Calculated properties

Crystal  Symmetry  System  Theory  Remark  Calculated direct band gap [eV]  lab value
H₂Mg₄O₅  P-3m1, #164  +1.5% axial strain along [1-100] at fixed cross-section  optB88-vdW  -  4.379  -
cubic Br₃CsPb  Pm-3m, #221  +2.4% axial strain along [110] at fixed cross-section  rSCAN  -  2.162  -
ordered Ba₀.₅Sr₀.₅Hf₀.₅Ti₀.₅O₃  I-4, #82  -  GGA-PBE  -  2.652  -
Al3BN4  P3m1  at 4 GPa  GW (G₀W₀@PBE)  -  6.388  -
TlGaTi₂S₆ (thallium gallium titanium sulfide)  Pmm2, #25  biaxial ε∥ = -1.6%, (001) plane  SCAN  -  1.104  -
t-HfO₂  -  -  HSE  -  6.378  HfO2 (phase not stated): smallest direct gap 5.9 eV
HfSe₂ (hafnium selenide)  P4₂/nmc, #137  -  HSE06@PBE  -  1.065  HfSe2 (1T, P-3m1): smallest direct gap 2.02 eV (reflectivity)
SnHf₃O₈ (tin hafnium oxide)  P3m1, #156  -  GGA-PBEsol  -  3.884  -
1T-Se₂Sn  P-3m1, #164  -  rVV10  doubtful: the gap is so narrow that the bands may be crossed or inverted  0.314  smallest direct gap 1.62 eV (CdI2 type (C6), direct transition, optical absorption)
Ga₂AlSb₃ (gallium aluminum antimonide)  P3m1, #156  -  HSE06@PBE  -  1.067  -
GaN (gallium nitride)  P6₃/mmc, #194  -  LDA (VWN)  -  1.580  GaN (wurtzite, P63mc): band gap 3.39 eV (298 K)
Li3CuO3  P42/mnm  -1.5% biaxial strain in the (001) plane  B3LYP  -  3.194  -
ordered MgSn₀.₅Si₀.₅N₂  C2, #5  at 16 gigapascals  HSE06@PBE  -  4.085  -
2H-WSe2  P63/mmc  -  GW (G₀W₀@PBE)  doubtful  2.209  smallest direct gap 1.73 eV (2H)
vacancy-ordered double perovskite Rb2TeCl6  Fm-3m  -3.6% biaxial strain in the (001) plane  GW (G₀W₀@PBE)  -  4.459  -
cubic perovskite KO₃Ta  -  uniaxial [110] strain of -1.5%  GW (G₀W₀@PBE)  -  4.046  unstrained KO3Ta (Pm-3m): smallest direct gap 4.15 eV (295 K, spectroscopic ellipsometry)
corundum-type In₂O₃  R-3c, #167  -  HSE  -  2.473  In2O3 (cubic bixbyite, Ia-3): band gap 2.9 eV
Sc2AlN3  P-3m1  +2% uniaxial strain along [11-20], other dimensions held  WC  -  1.279  -
KLaHf2O6  Amm2  -  PBE+U  -  3.760  -
SnPtS4  -  sheet, +1% biaxial strain in its plane  HSE  -  2.635  -
ScYGa₂N₄ (scandium yttrium gallium nitride)  R3m, #160  in the unit cell of ScInGa₂N₄  GGA-PBE  -  1.056  -
ordered Na₀.₅Li₀.₅NbO₃  R3, #146  -  GGA-PBEsol  -  3.154  -
Mg₂C (magnesium carbide)  Fm-3m, #225  uniaxial [001] strain of -3.6%  PBE0@PBE  -  3.033  -
ScInN2  C2/m  -1.5% biaxial strain in the (001) plane  DFT-LDA  -  1.499  -
Ge₂N₄Si  I-42d, #122  biaxial ε∥ = -1%, (001) plane  HSE06@PBE  -  4.338  -
TiSiO4  P-3m1  -  HSE  -  4.798  -
rock-salt GeTe  -  -  GGA-PBEsol  -  0.184  -
LaSi2NbO8  I-4m2  -  HSE06@PBE  -  4.480  -
SrBi2Te4  -  sheet  vdW-DF-C09  -  1.388  -
ZnTa₂O₆ (zinc tantalum oxide)  C2/m, #12  -  MS2  -  4.163  ZnTa2O6 (Pbcn): band gap 4.36 eV
N₄OSZr₄  Cm, #8  -  HSE  -  3.101  -
CuAu-ordered Ga₀.₅Al₀.₅N  P-4m2, #115  -  optB88-vdW  -  2.933  -